Calculated properties

With PBE+U, we obtain for V9FeO15F5 (Amm2, No. 38) a lattice parameter a of 15.36 Å, a b-axis lattice constant of 6.349 Å and a c of 6.794 Å.
Calculations on Fe2PtPd3Ni2 (Amm2, No. 38) (+1.2% [010] uniaxial strain) with DFT-PBEsol yield a lattice parameter a of 3.643 Å, a b-axis lattice constant of 7.622 Å, a c of 7.519 Å, a D_calc of 11.83 g/cm^3, a ⟨dNN⟩ of 2.575 Å and a shortest center-to-vertex distance in the Pd coordination polyhedron of 2.580 Å.
With DFT (LDA), we obtain for HfTi3O8 (C222) a lattice parameter a of 5.360 Å, a b-axis lattice constant of 9.754 Å, a c of 5.366 Å, a D_calc of 5.328 g/cm^3, a ⟨dNN⟩ of 1.923 Å and a shortest center-to-vertex distance in the Ti coordination polyhedron of 1.896 Å.
Measurements on VBO3 (R-3c) find a = 4.573, c = 14.32 Å (diffraction). With DFT-PBE, we obtain for calcite-type VBO3 (ferromagnetically ordered) a lattice parameter a of 4.647 Å, a c of 14.70 Å, a D_calc of 3.978 g/cm^3 and a ⟨dNN⟩ of 1.519 Å.
When unstrained MoN (hexagonal) is measured, the density is 9.2 g/cm³ (298 K). When unstrained MoN (hexagonal, N superlattice, P63mc) is measured, a = 5.725, c = 5.608 Å. With DFT-PBE, we obtain for delta3-MoN (under biaxial strain of +0.5% in the (0001) plane) a lattice parameter a of 5.774 Å, a c of 5.655 Å, a D_calc of 8.947 g/cm^3, a ⟨dNN⟩ of 2.152 Å, a shortest center-to-vertex distance in the Mo coordination polyhedron of 2.139 Å and a largest Mo–ligand distance in the first coordination shell of 2.231 Å.
Calculations on Fe4VC2Si (I4/mcm, No. 140) with DFT-PBE yield a lattice parameter a of 5.579 Å and a c of 9.889 Å.
Calculations on ZnSCl (P2_1/m, No. 11) with r2SCAN+D3(BJ) yield a lattice parameter a of 3.746 Å, a b-axis lattice constant of 4.658 Å, a c of 6.517 Å, a D_calc of 3.925 g/cm^3, a ⟨dNN⟩ of 2.386 Å and a conventional unit cell angle β of 98.64 deg.
Calculations on Pb8Cd2S5Te5 (Cm) (+1% uniaxial strain along [100]) with DFT-PBE yield a lattice parameter a of 32.14 Å, a b-axis lattice constant of 4.389 Å, a c of 9.065 Å, a D_calc of 7.081 g/cm^3, a ⟨dNN⟩ of 2.869 Å and a shortest center-to-vertex distance in the Cd coordination polyhedron of 2.614 Å.
With DFT-PBE, we obtain for TaNb2N3 (Amm2, No. 38) a lattice parameter a of 5.586 Å, a b-axis lattice constant of 2.977 Å, a c of 15.48 Å, a D_calc of 10.54 g/cm^3, a ⟨dNN⟩ of 2.209 Å and a shortest center-to-vertex distance in the N coordination polyhedron of 2.202 Å.
Calculations on TiSnS4 (P-3m1, No. 164) (under biaxial strain of -1.2% in the (0001) plane) with PBE+D3(BJ) yield a lattice parameter a of 3.488 Å, a c of 11.44 Å, a D_calc of 4.062 g/cm^3, a ⟨dNN⟩ of 2.487 Å, a shortest center-to-vertex distance in the S coordination polyhedron of 2.439 Å and a largest S–ligand distance in the first coordination shell of 2.535 Å.
With DFT-r2SCAN, we obtain for VWSi4 (C2/m) (+2% uniaxial strain along [010]) a lattice parameter a of 8.370 Å, a b-axis lattice constant of 3.240 Å, a c of 6.263 Å, a D_calc of 7.319 g/cm^3, a ⟨dNN⟩ of 2.568 Å and a shortest center-to-vertex distance in the W coordination polyhedron of 2.611 Å.
With DFT-PBEsol, we obtain for VMoCo2Si2 (Pmn2_1, No. 31) (under biaxial strain of +0.75% in the (001) plane) a lattice parameter a of 3.555 Å, a b-axis lattice constant of 6.020 Å, a c of 6.782 Å, a D_calc of 7.344 g/cm^3, a ⟨dNN⟩ of 2.325 Å and a shortest center-to-vertex distance in the V coordination polyhedron of 2.524 Å.
Calculations on a sheet of ZrSnS4 with DFT-PBEsol yield a lattice parameter a of 3.627 Å, a b-axis lattice constant of 6.369 Å, a ⟨dNN⟩ of 2.545 Å and a height difference Δz between the highest and lowest atoms of 2.930 Å.
As measured, ThSi (Pnma) has a = 7.88, b = 4.15, c = 5.89 Å (diffraction, on the paper's own axes) and a density of 9.03 g/cm³ (orthorhombic, theoretical density). With DFT-r2SCAN, we obtain for ThSi (Pnma, No. 62) a lattice parameter a of 7.959 Å, a b-axis lattice constant of 4.143 Å, a c of 5.920 Å, a D_calc of 8.851 g/cm^3, a ⟨dNN⟩ of 2.840 Å and a closest interatomic contact involving thorium of 3.057 Å.
When unstrained Ag2S (argentite/acanthite) is measured, the density is 7.3 g/cm³. With DFT-PBEsol, we obtain for Ag2S (Cmcm, No. 63) (-1.5% [100] uniaxial strain) a lattice parameter a of 4.581 Å, a b-axis lattice constant of 7.062 Å, a c of 7.284 Å, a D_calc of 6.984 g/cm^3, a ⟨dNN⟩ of 2.413 Å and a shortest center-to-vertex distance in the Ag coordination polyhedron of 2.387 Å.
As measured, unstrained Sr4PtO6 (K4CdCl6 type, R-3c) has a = 9.74, c = 11.9 Å (X-ray diffraction). With DFT-PBEsol, we obtain for Sr4PtO6 (R-3c, No. 167) (-1% [1-100] uniaxial strain) a lattice parameter a of 9.633 Å, a c of 11.88 Å, a D_calc of 6.647 g/cm^3, a ⟨dNN⟩ of 2.237 Å, a shortest center-to-vertex distance in the Sr coordination polyhedron of 2.446 Å and a largest Sr–ligand distance in the first coordination shell of 2.752 Å.